First-principles data

DFT-PBEsol gives Mg4BeZnS4Se2 in Amm2 an atomic volume of 17.3 Å3/atom.
DFT-PBEsol predicts that CaCoS2 in Pmmn has an atomic volume of 17.3 Å3/atom.
PET-OMat-S (machine-learned potential) gives AuIn in P21/m an atomic volume of 21.8 Å3/atom.
MEAM (force field) gives tetragonal Y2Mg3 in P4/mmm an atomic volume of 25.8 Å3/atom.
In the lab, CdO (Fm-3m) shows a volume of 12.94 Å³/atom (diffraction). DFT (LDA) predicts that wurtzite cadmium oxide has an atomic volume of 15.8 Å3/atom.
DFT-HSE06 predicts that monoclinic Ga2In2Au7 in C2/m has an atomic volume of 20.0 Å3/atom.
DFT-HSE06 predicts that monoclinic zinc metastannate in C2 has an atomic volume of 16.8 Å3/atom.
SevenNet-l3i5 (machine-learned potential) gives YSc4Hf in Amm2 an atomic volume of 25.3 Å3/atom.
rigid-ion Morse (force field) predicts that monoclinic ordered Mg2Si0.25Ge0.75O4 in Pm has an atomic volume of 11.0 Å3/atom.
MACE-MPA-0 (machine-learned potential) predicts that orthorhombic ordered PbSn4Se0.5S0.5Te4 in Cmmm has an atomic volume of 31.9 Å3/atom.
DFT-PBEsol gives triclinic ordered K1.5Rb0.5Al2As2O in P1 an atomic volume of 22.6 Å3/atom.
DFT-PBEsol gives SrMoF6 in I4/m an atomic volume of 20.5 Å3/atom.
r²SCAN+D3(BJ) gives Zr2Sn3Se10 in C2/m an atomic volume of 26.1 Å3/atom.
DFT-PBEsol gives trigonal Mo3W2Ta4 in P-3m1 an atomic volume of 16.3 Å3/atom.
DFT-r2SCAN predicts that rhombohedral HgAsP in R3m has an atomic volume of 26.1 Å3/atom.
DFT-HSE06 predicts that triclinic ordered Cu2ZnSiTe3.5Se0.5 in P1 has an atomic volume of 26.2 Å3/atom.
DFT-r2SCAN predicts that CsCl-type AlDy has an atomic volume of 23.4 Å3/atom.
DFT-r2SCAN gives thortveitite-type Sc2Ge2O7 in C2/m an atomic volume of 12.5 Å3/atom.
MACE-MPA-0 (machine-learned potential) gives cubic Al4Rh3Pt in Im-3m an atomic volume of 13.8 Å3/atom.
SevenNet-0 (machine-learned potential) predicts that orthorhombic Sn4C2PSe in Amm2 has an atomic volume of 19.3 Å3/atom.
DFT-r2SCAN predicts that In2GaSb3 in P-4m2 has an atomic volume of 33.1 Å3/atom.
r²SCAN+rVV10 gives FeSeS in P21/c an atomic volume of 14.8 Å3/atom.
r²SCAN+rVV10 gives rhombohedral Ni6W7 in R-3m an atomic volume of 13.1 Å3/atom.
DFT-PBEsol predicts that tetragonal Nb2HfN in P4/nmm has an atomic volume of 14.7 Å3/atom.
DFT-PBEsol gives rhombohedral In5NP3As in R3m an atomic volume of 23.8 Å3/atom.
PET-OMAD-S (machine-learned potential) gives monoclinic AgAuGe4P4 in P2/c an atomic volume of 19.2 Å3/atom.
DFT-HSE06 gives monoclinic Ga2Al2In3P2As5 in Cm an atomic volume of 24.4 Å3/atom.
DFT-PBEsol predicts that orthorhombic In2PdZr in Cmcm has an atomic volume of 19.8 Å3/atom.
DFT-PBEsol predicts that monoclinic Pb4SnSe5S in C2/m has an atomic volume of 27.7 Å3/atom.
DFT-HSE06 gives triclinic ordered Y3GaSe4.5S1.5 in P1 an atomic volume of 25.2 Å3/atom.
DFT-PBEsol predicts that triclinic Zn6S2TeSe3 in P1 has an atomic volume of 22.0 Å3/atom.
MACE-MPA-0 (machine-learned potential) gives trigonal Zn2BeMgTe4 in P3m1 an atomic volume of 29.3 Å3/atom.